At the MACE-MPA-0+D3(BJ) (machine-learned potential) level, PbS2 (lead sulfide) in P42/nmc, no. 137 (remark: doubtful: it relaxed to a cell whose proportions differ from the given one's by over 8%) shows a V/N of 25 Å^3/atom.

At the PET-MAD-S 1.6 (machine-learned potential) level, HgBaAsF in P4/nmm, no. 129 shows a V/N of 24 Å^3/atom.

According to GFN1-xTB (tight binding), Pb5SnTe6 (lead tin telluride) in C2/m, no. 12 has a V/N of 29 Å^3/atom.

At the rev-vdW-DF2 level, TaSn2Pt2Se10 (tantalum tin platinum selenide) in C2/m, no. 12 shows a V/N of 23 Å^3/atom.

At the LDA level, AlSbSe in P21/m, no. 11 shows a V/N of 27 Å^3/atom.

According to HSE06, Al2Ga2NP3 in Cm, no. 8 ((100) in-plane biaxial strain of -1%) has a V/N of 17 Å^3/atom.

At the PBEsol level, BeHgZn2Se4 (beryllium mercury zinc selenide) in R3m, no. 160 shows a V/N of 22 Å^3/atom.

At the PET-OMAD-S+D3(BJ) (machine-learned potential) level, TiSOCl6 in P-1 (-3% biaxial strain in the (001) plane) shows a V/N of 22 Å^3/atom.

At the PET-OMat-S (machine-learned potential) level, Sn2ZnBi2 intermetallic in I4/mmm, no. 139 shows a V/N of 30 Å^3/atom.

At the MACE-MPA-0 (machine-learned potential) level, Ti2Ag3Al3 in Pmmm shows a V/N of 17 Å^3/atom.

According to MACE-MPA-0 (machine-learned potential), Y3Sc3Ta2O14 (yttrium scandium tantalum oxide) in C2, no. 5 has a V/N of 13 Å^3/atom.

At the r2SCAN level, Sr6IrO (strontium iridium oxide) in P-31m, no. 162 (-0.8% [0001] uniaxial strain) shows a V/N of 40 Å^3/atom.

According to PBEsol, Ga3In3PAs5 in R3, no. 146 (-1% [0001] uniaxial strain) has a V/N of 25 Å^3/atom.

According to LDA, α-V2Mg2O7 (-3% [010] uniaxial strain) has a V/N of 11 Å^3/atom. In the lab, unstrained V2Mg2O7 (P21/c) shows a volume of 11.74 Å³/atom (diffraction).

At the PET-MAD-S 1.6+D3(BJ) (machine-learned potential) level, CdI2-type SiS2 shows a V/N of 18 Å^3/atom. Measurements on SiS2 (I-42d) find a volume of 21.34 Å³/atom (diffraction).

According to PBEsol, Ag7Cu3 intermetallic in C2/m, no. 12 (at a pressure of 4 GPa) has a V/N of 15 Å^3/atom.